Simulation summary

Formula; Symmetry; System; Theory; Volume [Å³ per atom]; experiment
CuIn0.125Al0.875Se2; I-42d; random substitutional alloy; r2SCAN; 22.0; -
Ca0.5Y0.5Mo6S8; R-3; random alloy; r2SCAN; 18.5; -
monoclinic PdCuF5; C2/c; -; r²SCAN+rVV10; 12.3; -
cubic InAgCuY; F-43m; -; r2SCAN; 19.6; -
beta-GeSe2; P21/c; -; r²SCAN+rVV10; 29.4; -
tetragonal ZnCdTe2; P-4m2; -; r²SCAN+rVV10; 31.2; -
vanadium dioxide(M2); C2/m; -; r²SCAN+U; 9.9; volume = 11.42 Å³/atom (diffraction)
Ti0.35V0.65O2; Pnma; random substitutional alloy; r²SCAN+U; 10.9; -
HfS1.778Se0.222; P-3m1; random alloy; r²SCAN+rVV10; 22.7; -
Rh0.25Mo0.75O2; P42/mnm; random substitutional alloy; r²SCAN+U; 11.2; -
rhombohedral CuPdSrBa; R3m; -; r²SCAN+rVV10; 33.8; -
Ag2HfF6; P-62m; -; r2SCAN; 12.4; -
CdSn0.35Ge0.65As2; I-42d; random alloy; r²SCAN+rVV10; 26.0; -
SrIn0.75Y1.25O4; Pnma; random alloy; r2SCAN; 14.1; -
Cr0.278V0.722Si2; P6222; random substitutional alloy; r2SCAN; 12.2; -
rhombohedral Ac2GeI2; R-3m; -; r²SCAN+rVV10; 41.2; -
monoclinic TiGa2F8; C2/m; -; r2SCAN; 13.3; -
cubic Al2Zr3O; P4132; -; r2SCAN; 16.7; -
tetragonal Al3AgAs2Se2; P-4m2; -; r2SCAN; 23.8; -
La0.25Sr0.75Al4; I4/mmm; random substitutional alloy; r2SCAN; 22.0; -
Nb0.25Hf0.75B2; P6/mmm; random alloy; r2SCAN; 9.7; -
Ag0.75Cu0.25GaSe2; I-42d; random substitutional alloy; r2SCAN; 24.1; -
monoclinic SnAu3P7; P21/m; -; r2SCAN; 19.4; -
AgInSe0.5S1.5; I-42d; random alloy; r²SCAN+rVV10; 25.0; -